Calculated properties

r²SCAN run on Tc(SeO3)2 (Pa-3) finished: max. atomic moment = 1.69 μB, magnetisation μ_0M = 0.00 T, FM stabilisation energy against the most favourable competing order = -25 meV per magnetic atom
r²SCAN run on Co2LaKO6 (C2/c, No. 15) finished: max. atomic moment = 2.76 μB, magnetisation μ_0M = 0.00 T, FM stabilisation energy against the most favourable competing order = -367 meV per magnetic atom
r²SCAN+U run on CrPdAgF6 (P2/m, No. 10) finished: max. atomic moment = 2.42 μB, magnetisation μ_0M = 0.00 T, FM stabilisation energy against the most favourable competing order = -85 meV per magnetic atom
r²SCAN+rVV10 run on Mg4Fe3O7 (R3) finished: max. atomic moment = 3.41 μB, magnetisation μ_0M = 0.00 T, FM stabilisation energy against the most favourable competing order = -16 meV per magnetic atom
r²SCAN run on Al9Fe2Ba (P6/mmm, No. 191) finished: max. atomic moment = 1.19 μB, magnetisation μ_0M = 0.00 T, absolute spin polarisation at the Fermi level = 0.0 %, FM stabilisation energy against the most favourable competing order = -29 meV per magnetic atom
r²SCAN run on FeNiLiO4 (C2/m, No. 12) finished: max. atomic moment = 3.13 μB, magnetisation μ_0M = 0.52 T, FM stabilisation energy against the most favourable competing order = -109 meV per magnetic atom
r²SCAN run on CoTi3B2 (Pmm2, No. 25) finished: max. atomic moment = 1.37 μB, magnetisation μ_0M = 0.10 T, absolute spin polarisation at the Fermi level = 29 %, FM stabilisation energy against the most favourable competing order = 1 meV per magnetic atom
r²SCAN+U run on Au3Fe2Na5O10 (C2/m, No. 12) (remark: the magnetic order is undecided) finished: max. atomic moment = 3.89 μB, magnetisation μ_0M = 0.00 T, FM stabilisation energy against the most favourable competing order = -1 meV per magnetic atom
r²SCAN+rVV10 run on HfMnCsSbTe2 (Cmcm, No. 63) finished: max. atomic moment = 4.02 μB, magnetisation μ_0M = 0.00 T, FM stabilisation energy against the most favourable competing order = -114 meV per magnetic atom
r²SCAN+U run on Fe3Co2K5O10 (P4, No. 75) finished: max. atomic moment = 3.66 μB, magnetisation μ_0M = 0.04 T, FM stabilisation energy against the most favourable competing order = -75 meV per magnetic atom
r²SCAN run on FeTa2CAs (Cmcm, No. 63) finished: max. atomic moment = 2.42 μB, magnetisation μ_0M = 0.00 T, absolute spin polarisation at the Fermi level = 0.0 %, FM stabilisation energy against the most favourable competing order = -11.4 meV per magnetic atom
PBE run on IrRhMn2 (I4/mmm, No. 139) finished: max. atomic moment = 2.89 μB, magnetisation μ_0M = 0.00 T, absolute spin polarisation at the Fermi level = 0.0 %, FM stabilisation energy against the most favourable competing order = -314 meV per magnetic atom
r²SCAN run on TiCrC2 (P63/mmc) finished: max. atomic moment = 0.32 μB, absolute spin polarisation at the Fermi level = 0.0 %
r²SCAN+U run on WNiO4 (Cmcm, No. 63) finished: max. atomic moment = 1.71 μB, magnetisation μ_0M = 0.00 T, FM stabilisation energy against the most favourable competing order = -2 meV per magnetic atom; vs experiment: WNiO4 (P2/c): ordered moment 2.25 μB (for Ni, by neutron diffraction, on a single crystal)
r²SCAN+U run on LiMn5O6 (C222) finished: max. atomic moment = 3.98 μB, magnetisation μ_0M = 0.32 T, FM stabilisation energy against the most favourable competing order = -107 meV per magnetic atom
PBE+U run on MnSO5H (C2/c, No. 15) finished: max. atomic moment = 3.42 μB, magnetisation μ_0M = 0.00 T, FM stabilisation energy against the most favourable competing order = -5 meV per magnetic atom
r²SCAN+U run on Ta2Mn2O9 (P1, No. 1) finished: max. atomic moment = 2.58 μB, magnetisation μ_0M = 0.00 T, FM stabilisation energy against the most favourable competing order = -1 meV per magnetic atom
r²SCAN run on Li2FeC (P6/mmm) finished: max. atomic moment = 2.73 μB, magnetisation μ_0M = 0.00 T, absolute spin polarisation at the Fermi level = 0.0 %, FM stabilisation energy against the most favourable competing order = -287 meV per magnetic atom
r²SCAN run on NpTh3O8 (R-3m, No. 166) (remark: the magnetic order is undecided) finished: max. atomic moment = 2.67 μB, magnetisation μ_0M = 0.20 T, FM stabilisation energy against the most favourable competing order = 0.0 meV per magnetic atom
r²SCAN+U run on Fe4Bi3BaO12 (Pm, No. 6) finished: max. atomic moment = 3.77 μB, magnetisation μ_0M = 0.00 T, absolute spin polarisation at the Fermi level = 0.0 %, FM stabilisation energy against the most favourable competing order = -60 meV per magnetic atom
r²SCAN run on AlZnPdMn (F-43m, No. 216) finished: max. atomic moment = 3.86 μB, magnetisation μ_0M = 0.79 T, absolute spin polarisation at the Fermi level = 15 %, FM stabilisation energy against the most favourable competing order = 60.6 meV per magnetic atom
r²SCAN run on SnPtRhMn (I-4m2, No. 119) finished: max. atomic moment = 4.03 μB, magnetisation μ_0M = 0.82 T, absolute spin polarisation at the Fermi level = 4 %, FM stabilisation energy against the most favourable competing order = 65 meV per magnetic atom
r²SCAN+rVV10 run on BaFeGaSe4 (P1) finished: max. atomic moment = 3.48 μB, magnetisation μ_0M = 0.00 T
r²SCAN run on spinel FeCo2S4 (remark: the magnetic order is undecided) finished: max. atomic moment = 3.01 μB, magnetisation μ_0M = 0.00 T